DFT results

Li2Al2SiGe3O12 (space group P1), +1.6% uniaxial strain along [100] | rSCAN (remark: doubtful) | reciprocal of the direction-averaged inverse hole effective mass 2.800 m₀
zinc-blende GeC (space group F-43m, #216), (110) in-plane biaxial strain of -1.5% | GLLB-SC | CBM effective mass 0.33 m₀
InGaO3 (space group R-3, #148), (0001) in-plane biaxial strain of +0.8% | MACE-MPA-0 (machine-learned potential) | mean atomic volume 12 Å^3/atom; vs expt.: unstrained InGaO3 (P63/mmc): volume 11.42 Å³/atom (diffraction)
SnSi2 (space group P6/mmm, #191) | GFN1-xTB (tight binding) (remark: doubtful: it relaxed to a cell whose proportions differ from the given one's by over 8%) | total energy with respect to the Imm2 structure 102.4 meV atom⁻¹
MnTe2 (space group Pa-3, #205) | DFT (PBE) | density 6.909 g/cc | avg. NN distance rNN 2.751 Å | a 6.681 Å | ⟨d⟩ from the Mn site to its 6 NNs 2.751 Å; vs expt.: density 6.15 g/cm³ (from lattice constant), a = 6.95 Å (C2 (pyrite type), diffraction)
In2AlP2As (space group P3m1) | DFT (PBEsol) | bulk modulus B0 68 GPa
cubic BaCl2 (space group Fm-3m), +1.5% uniaxial strain along [001] | DFT-LDA | reciprocal of the direction-averaged inverse hole effective mass 1.044 m₀ | strain-induced change in total energy 0.924 meV atom⁻¹ | axial stress under uniaxial loading (tensile positive) 0.676 GPa
ScGaAl2O6 (space group R3) | HSE06 hybrid DFT | calculated minimum direct energy gap 5.958 eV
In3GaAlAs5 (space group Cm) | LAK (remark: doubtful: it includes the strain energy of another functional's geometry) | ΔHf -0.5 eV atom⁻¹
CuFCl (space group F-43m, #216) | DFT (PBE) | net magnetization 0.3 Bohr magnetons per atom
Ag3BiS3 (space group R3c, #161) | PET-OMat-S (machine-learned potential) | mean atomic volume 24 Å^3/atom
SnSi2GeO8 (space group P-1) | r2SCAN meta-GGA | ΔHf -2.3 eV atom⁻¹
HoCoCd2Ga3 (space group P-4m2, #115) | MACE-MPA-0 (machine-learned potential) | single-crystal elastic constant C44 43.25 GPa | Hill-averaged Poisson ratio 0.280 | longitudinal wave velocity of the polycrystalline aggregate 3.955 km/s | transverse elastic wave velocity in the polycrystal 2.185 km/s | Debye characteristic temperature from elastic data 269.4 K
Gd2AuSn4 (space group P-4m2), -1.2% uniaxial strain along [100] | DFT (PBEsol) | mean density of states in a window of roughly ±0.2 eV centred on EF 0.510 states/eV per atom | spin polarization P close to the Fermi level -20.35 % | max. atomic spin moment ms 6.795 Bohr magnetons | strain-induced change in total energy 0.636 meV atom⁻¹ | axial stress under uniaxial loading (tensile positive) -0.663 GPa
WMoS4, 2D slab, in-plane uniaxial ε = +3%, ⊥ shortest lattice translation, other dimensions kept constant | SevenNet-0 (machine-learned potential) | strain-induced change in total energy 8.898 meV atom⁻¹ | uniaxial stress as force per unit width (positive for tension) 3.185 N/m
Ca3MnO4F (space group Cc) | PBE+U | net magnetization 0.4 Bohr magnetons per atom
Cu2GaVSe4 (space group I-4, #82) | r2SCAN meta-GGA (remark: doubtful: it includes the strain energy of another functional's geometry) | ΔHf -0.6 eV atom⁻¹
FeOCl (space group P2/c, #13), ε_[100] = -1%, uniaxial | rev-vdW-DF2 | longest Cl bond length in the first coordination shell 2.344 Å | ⟨ε⊥⟩ 0.337 %
Pb8SSe4Te3 (space group P3m1, #156) | GLLB-SC | calculated minimum direct energy gap 1.835 eV
cubic GeTe | r2SCAN meta-GGA | a 5.975 Å | density 6.236 g/cc | avg. NN distance rNN 2.987 Å; vs expt.: a = 6.01 Å (rocksalt), density 6.14 g/cm³ (halite)
LiVO2 (space group R-3m, #166) | DFT (PBE) | mean density of states in a window of roughly ±0.2 eV centred on EF 0.572 states/eV per atom | mean Fermi velocity ⟨vF⟩ 2.697 10⁵ m/s
W3MoO12 (space group I4mm, #107), (001) in-plane biaxial strain of -3% | DFT (PBEsol) (remark: doubtful: the gap is so narrow that the bands may be inverted) | reciprocal of the direction-averaged inverse hole effective mass 1.538 m₀
SiSn (space group I-4m2, #119), pressurized to 2 GPa | r2SCAN meta-GGA | mean atomic volume 21 Å^3/atom
Ga2AlN3 (space group I-4m2, #119) | DFT (PBEsol) | ΔHf -0.8 eV atom⁻¹